Computed values

Formula, Symmetry, Case, Method, Remark, Result, measured
Sr2HfPbO6, "Fm-3m, #225", -, PBE, without LO-TO splitting, ω_max(Γ) 767 cm⁻¹, -
SnCdO2, -, isolated sheet, LDA (VWN), -, theoretical energy band gap 1.75 eV, -
Ga5AlN6, "P3m1, #156", "+2.4% biaxial strain in the (0001) plane, other dimensions held", GW (G0W0 from PBE), -, "theoretical direct gap Eg,dir 3.010 eV", -
Zr2V3Ni, "R-3m, #166", -, PBEsol, -, density of electronic states g(E) within roughly 0.2 eV on either side of the Fermi level 1.156 states/eV per atom, -
CaCdGeP2, "P63mc, #186", -2% uniaxial strain along [11-20], PBEsol, -, average lateral strain 0.612 %, -
CdZn9, Amm2, "+1.5% biaxial strain in the (001) plane, other dimensions held", PBEsol, doubtful, strain energy 3.251 meV per atom, -
InPS2Te2, C2, -, PBE+D3(BJ), -, distance from tellurium to the furthest atom in its first coordination sphere 2.785 Å, -
Al6Se5S, -, sheet, PBEsol, -, EA 3.97 eV, -
Na2ZnHfO4, C2/m, -, SevenNet-l3i5+D3(BJ) (machine-learned potential), -, bulk modulus B 112 GPa, -
Co3Cu4, "R-3m, #166", +2% biaxial strain in the (0001) plane, PBEsol, -, density of electronic states g(E) within roughly 0.2 eV on either side of the Fermi level 0.966 states/eV per atom; spin polarization near EF -64.62 %; max. atomic spin moment ms 1.605 Bohr magnetons; strain energy 10.17 meV per atom; average in-plane stress (tensile positive) 7.528 GPa, -
InAlAs2, "P-3m1, #164", -, optB88-vdW, -, V/N 22.1 Å³/atom, -
Nb3VC3Si, "P3m1, #156", -, PBE, -, formation energy from the elements -0.57 eV atom⁻¹, -
NbTi3Si4, Pmmm, +1% biaxial strain in the (001) plane, PBEsol, -, V/N 14.6 Å³/atom, -
InGa2AlO6, "R3, #146", -, PBEsol, -, bulk modulus B 202 GPa, -
hexagonal FeGe, -, spins alternating (0001) planes, PBE, -, density of electronic states g(E) within roughly 0.4 eV on either side of the Fermi level 0.772 states/eV per atom; max. atomic spin moment ms 1.486 Bohr magnetons; total energy with respect to the ferromagnetically initialised solution -10.50 meV per Fe atom, "FeGe (P6/mmm): ordered moment = 1.7 μB (for Fe, roughly)"
La2LuAlO6, "P4/mmm, #123", -, MACE-MPA-0 (machine-learned potential), -, V/N 13.1 Å³/atom, -
alpha-quartz SiO2, -, at 10 GPa, CHGNet 0.3.0+D3(BJ) (machine-learned potential), -, V/N 10.4 Å³/atom, "SiO2 (P3221) at ambient pressure: volume = 12.56 Å³/atom (298 K, diffraction)"
SnSi3, "P3m1, #156", -, PET-MAD-S 1.6 (machine-learned potential), without LO-TO splitting, ω_max(Γ) 468 cm⁻¹, -
Au2AgSn, "P-6m2, #187", -, r2SCAN, -, formation energy from the elements 0.00 eV atom⁻¹, -
MnVO2S2, Pm, at 4 GPa, PBEsol, -, distance from oxygen to the furthest atom in its first coordination sphere 1.926 Å; relative change in volume ΔV/V0 -4.453 %, -
SrCd2S3, "Cmmm, #65", -, r2SCAN, -, density of electronic states g(E) within roughly 0.2 eV on either side of the Fermi level 0.078 states/eV per atom, -
AgSbTi2O6, "R3, #146", -2.25% biaxial strain in the (0001) plane, LDA+U, doubtful: it relaxed to a cell whose proportions differ from the given one's by over 8%, V/N 12.3 Å³/atom, -
LiMg2Ag, "Fm-3m, #225", +1.5% uniaxial strain along [111], r2SCAN+D4, -, density of electronic states g(E) within roughly 0.2 eV on either side of the Fermi level 0.321 states/eV per atom; average Fermi velocity 10.92 10⁵ m/s; strain energy 0.983 meV per atom; uniaxial stress (tension positive) 1.434 GPa, -
ScBiO3, "R3c, #161", -, PBEsol, -, lowest optical phonon frequency at Γ (imaginary shown as negative) 80.22 cm⁻¹, -